First-principles data

Formula  Space group  Case  Theory  Remark  top zone-centre optical mode [cm⁻¹]  experimental value
SnS2  Fd-3m  -  LDA  without LO-TO splitting  319  SnS2 (P-3m1): highest zone-centre phonon = 339 cm⁻¹ (single crystal, room-temperature far-infrared reflectivity)
Bi2 Mg1 Sn1  No. 160  -  PET-MAD-S 1.6 (machine-learned potential)  without LO-TO splitting  269  -
C2 Cr1 Ti1  No. 123  -  LDA  not the ground state; doubtful; without LO-TO splitting  746  -
Br2 N2 Nb1 Ru1  No. 187  -  PET-OMat-S (machine-learned potential)  doubtful: it relaxed to a cell whose proportions differ from the given one's by over 8%; without LO-TO splitting  766  -
ordered Si0.5Ge0.5  No. 53  [100], [010] shear strain component = +3%  MACE-MPA-0 (machine-learned potential)  without LO-TO splitting  419  Si0.5Ge0.5 (diamond-type random alloy, Fd-3m): highest zone-centre phonon = 490 cm⁻¹ (film, 300 K, Raman scattering)
H1 Li1 O1  No. 129  (001) in-plane biaxial strain of +2%  PBE+D3(BJ)  without LO-TO splitting  3773  unstrained H1 Li1 O1 (P4/nmm): highest zone-centre phonon = 3678 cm⁻¹ (powder, infrared absorption)
Gd2 O2 Te1  No. 139  -  SevenNet-l3i5+D3(BJ) (machine-learned potential)  without LO-TO splitting  486  -
Al1 Mo1 Ru2  No. 225  -  GGA-PBE  without LO-TO splitting  305  -